Computed values

* RuMoSi (P-62m, #189): PET-OMat-S (machine-learned potential) Hill-averaged shear modulus GH 103.1 GPa, Hill Young's modulus EH 270.9 GPa, elastic modulus C11 403.2 GPa, elastic modulus C12 159.1 GPa, elastic modulus C13 180.8 GPa, elastic modulus C33 333.9 GPa
* Ni2PdPtSi4 (Pm, #6), uniaxially strained by +1.5% along [010]: PET-OMat-S (machine-learned potential) mean atomic volume 14 Å^3/atom
* ordered GaSe0.5S0.5 (P-6m2, #187), 0% unlike-species pairs, P-6m2 ordering: PBE+D3(BJ) energy measured from that of the P-6m2 ordering with an unlike-pair fraction of 33% 0.139 meV atom⁻¹
* PbSb2Te4 (R-3m, #166), (0001)-plane biaxial strain: +3%: PBEsol0 computed lowest direct band-gap energy E_dir 0.830 eV
* Ag3Nb (Pm-3m, #221): DFT (LDA) D(E) averaged from about 0.2 eV below to about 0.2 eV above EF 2.124 states/eV per atom, average electron speed at the Fermi level 1.805 10⁵ m/s
* In2GaAlN4 (Cm), +2% uniaxial strain along [100]: DFT-PBE longest Ga bond length in the first coordination shell 2.037 Å, mean ε_trans -0.529 %
* GeSiO4 (F-43m): DFT-PBEsol mean atomic volume 19 Å^3/atom
* ordered In0.5Ga0.5Se (P6_3mc, #186): PBE+D3(BJ) mean atomic volume 27 Å^3/atom
* Sn2CdAu (P-6m2, #187), uniaxially strained by -2.4% along [11-20]: SevenNet-l3i5 (machine-learned potential) mean atomic volume 26 Å^3/atom
* RbCl (Fm-3m), on the lattice of RbBr: DFT-PBEsol average electronic part of the relative permittivity 2.245, static refractive index n(0) averaged over directions 1.498, ne − no 0.000; vs measured: unstrained RbCl (Fm-3m): electronic permittivity = 2.19, refractive index = 1.472 (extrapolated to infinite wavelength)
* ZrTiO4 (I41/a): DFT-PBEsol density 5.288 g cm⁻³, nearest-neighbor distance averaged over all atoms 1.895 Å, lattice constant a 4.950 Å, unit cell dimension c 10.41 Å, average nearest-neighbor distance at the 4-coordinate Ti site 1.846 Å; vs measured: ZrTiO4 (orthorhombic, Pbcn): density = 5.06 g/cm³
* CuAu-ordered Ga0.5Al0.5As, uniaxially strained by +2% along [001]: PET-OMat-S (machine-learned potential) ΔE vs. the undeformed cell 2.087 meV atom⁻¹, uniaxial tensile stress (negative in compression) 1.483 GPa
* Pb6S3SeTe2 (C2/m, #12), (100)-plane biaxial strain: +1%: DFT (LDA) ΔE vs. the undeformed cell 1.910 meV atom⁻¹, average in-plane normal stress (+ tensile, − compressive) 1.093 GPa
* Sc2O2Se (I4/mmm, #139), under an applied pressure of 15 GPa: DFT-PBE mean atomic volume 13 Å^3/atom
* GaCuCs2Cl6 (Fm-3m, #225): DFT-PBEsol mean atomic volume 24 Å^3/atom
* CdI2, sheet, +0.8% biaxial strain in its plane: DFT-HSE06 computed lowest direct band-gap energy E_dir 3.747 eV
* alpha-Ge3N4, under an applied pressure of 8 GPa: DFT-PBEsol mean atomic volume 12 Å^3/atom
* Lu2CoZrO6 (Fm-3m): DFT-HSE06 computed energy gap 0.0 eV
* MoVC2 (R-3m): DFT-PBEsol ΔHf -0.2 eV per atom
* ordered SnGe0.5Si1.5N4 (Pm, #6), uniaxially strained by -2.4% along [001]: HSE06@PBE computed lowest direct band-gap energy E_dir 3.261 eV
* WZrBi2O8 (C2, #5): MACE-MPA-0 (machine-learned potential) mean atomic volume 14 Å^3/atom
* Ge2N2O (Imm2, #44), uniaxially strained by -3% along [010]: PBE+D3 mean atomic volume 14 Å^3/atom; vs measured: unstrained Ge2N2O (Cmc21): volume = 13.68 Å³/atom (diffraction)
* InY3Al2N6 (Cm): HSE06@PBE computed energy gap 2.5 eV
* PtSeTe (P3m1): DFT-PBE mean atomic volume 24 Å^3/atom
* SnPtS4 (P2/m), +1% biaxial strain in the (100) plane: PBE+D3(BJ) longest Sn bond length in the first coordination shell 2.590 Å, strain component in the direction normal to (100) -1.534 %
* Ga6P2AsSb3 (Pmm2, #25): PBE0 computed energy gap 1.6 eV
* W4S3Se4Te (Cm), +1.6% uniaxial strain along [010], other dimensions held: r2SCAN+D3(BJ) hole eff. mass (directional harmonic avg.) 0.808 m₀, ΔE vs. the undeformed cell 3.177 meV atom⁻¹, uniaxial tensile stress (negative in compression) 3.178 GPa
* FeAl (Pm-3m), -1% biaxial strain in the (110) plane: DFT-PBEsol density 6.059 g cm⁻³, nearest-neighbor distance averaged over all atoms 2.439 Å, d_min(Al–first shell) 2.439 Å, longest Al bond length in the first coordination shell 2.465 Å; vs measured: unstrained FeAl (Pm-3m): density = 5.56 g/cm³
* Zn3S2Se (I-4m2, #119): DFT-PBEsol Hill-averaged shear modulus GH 32.34 GPa, Hill Young's modulus EH 84.90 GPa, elastic modulus C11 128.7 GPa, elastic modulus C12 37.68 GPa, elastic modulus C13 61.83 GPa
* MoZrTi2C4 (P2/m, #10): PET-MAD-S 1.6 (machine-learned potential) lowest zone-center optical phonon frequency (negative if imaginary) 49.55 1/cm
* Mn2CaPAs (I4mm, #107): DFT-PBEsol mean atomic volume 16 Å^3/atom
* ordered Hf0.5Ti0.5O2 (C2/m, #12), 75% unlike-species pairs, C2/m ordering: DFT-PBEsol (remark: doubtful: it includes the strain energy of another functional's geometry) ΔHf -3.4 eV per atom; vs measured: HfTiO4 (orthorhombic alpha-PbO2 type, disordered, Pbcn): formation enthalpy = -2034 kJ/mol (powder, 298 K, oxide-melt solution calorimetry with tabulated oxide enthalpies)